Mg3NiO4 in Pm-3m; r2SCAN meta-GGA; magnetic moment 0.00 μ_B/atom
Cd2HgS2Se in R3m, on the lattice of HgMg2S2Se; r²SCAN+D3(BJ)-ATM; calculated VBM–CBM gap 0.61 eV
CrV3 in P4/mmm; r2SCAN meta-GGA; cell volume per atom 12.7 Å3/atom
In2Co3Ge in Cmmm; vdW-DF2; N(E) within ~0.2 eV of EF 0.838 states/eV per atom
NaRhBr6 in R-3; HSE06 hybrid DFT (remark: without LO-TO splitting); highest optical phonon frequency at Γ 239 cm^-1
Hg8SeTe7 in P-42m; N12; ΔHf -0.15 eV atom⁻¹
SnSrP2O8 in C2/m; r2SCAN meta-GGA (remark: without LO-TO splitting); highest optical phonon frequency at Γ 1203 cm^-1
wurtzite gallium phosphide in P6_3mc, +1.5% biaxial strain in the (11-20) plane, other dimensions held; r2SCAN meta-GGA; calculated Eg^dir 1.671 eV; vs experimental value: GaP (wurtzite, P63mc): band gap = 2.13 eV (nanostructure, 4 K)
Al4In4NAs7 in R3m, at 2 GPa; GAM; cell volume per atom 24.6 Å3/atom
Ti3Al in I4/mmm; DFT (PBEsol) (remark: doubtful); c-axis Drude plasma frequency 2.333 eV; ρλ along the c-axis 26.03 10⁻¹⁶ Ω m²
kesterite CZTSe, +1% biaxial strain in the (001) plane; DFT (PBEsol); lowest ω_opt(Γ) (< 0 if imaginary) 58.88 cm^-1; average lattice thermal conductivity at 300 K 7.121 W/mK; lattice thermal conductivity κ⊥ (normal to c) at 300 K 7.181 W/mK; c-axis κ_lat at 300 K 7.002 W/mK; isotropic average of the lattice thermal conductivity tensor at 300 K in the absence of isotopic disorder 7.214 W/mK; vs experimental value: unstrained Cu2ZnSnSe4 (I-4): thermal conductivity = 3.2 W/(m K)
Sn3Ge8Pb in P3m1, -2.25% biaxial strain in the (11-20) plane; MACE-MPA-0 (machine-learned potential); energy relative to the unstrained structure 8.999 meV per atom; average in-plane stress (σxx + σyy)/2 (tensile > 0) -2.377 GPa
PbBa4O5 in I4, +2% biaxial strain in the (001) plane; r2SCAN meta-GGA (remark: without LO-TO splitting); highest optical phonon frequency at Γ 399 cm^-1
ZnHgSSe in R3m, -1.5% biaxial strain in the (0001) plane, other dimensions held; DFT (PBEsol); energy relative to the unstrained structure 4.535 meV per atom; average in-plane stress (σxx + σyy)/2 (tensile > 0) -2.098 GPa
As2S5 in Fdd2; HSE06 hybrid DFT; CBM effective mass 0.93 m0
TaWO4 in P-421m; DFT-LDA; cell volume per atom 11.2 Å3/atom
half-Heusler BiPtLu; r2SCAN meta-GGA; B0 104 GPa
antiperovskite Ca3NBi, at 1 GPa; PET-OMAD-S (machine-learned potential); average lattice thermal conductivity at 300 K 4.495 W/mK; isotropic average of the lattice thermal conductivity tensor at 300 K in the absence of isotopic disorder 4.549 W/mK
SiSbSe3 in R-3; SevenNet-0+D3(BJ) (machine-learned potential) (remark: without LO-TO splitting); highest optical phonon frequency at Γ 483 cm^-1
MoZnN2 in P6_3/mmc, -1.5% biaxial strain in the (10-10) plane; HSE06 hybrid DFT (remark: without LO-TO splitting); highest optical phonon frequency at Γ 797 cm^-1
SnAg2MgS4 in P-42m, -2% biaxial strain in the (001) plane; HSE06 hybrid DFT; cell volume per atom 23.7 Å3/atom
NbCd3 in Pm-3m; HISS; calculated VBM–CBM gap 0.00 eV
ZnTaTiC in R3m; PET-MAD-S 1.6 (machine-learned potential); B0 146 GPa
Zn3S2Se in I-4m2, -1.5% biaxial strain in the (100) plane; r²SCAN0; calculated Eg^dir 3.956 eV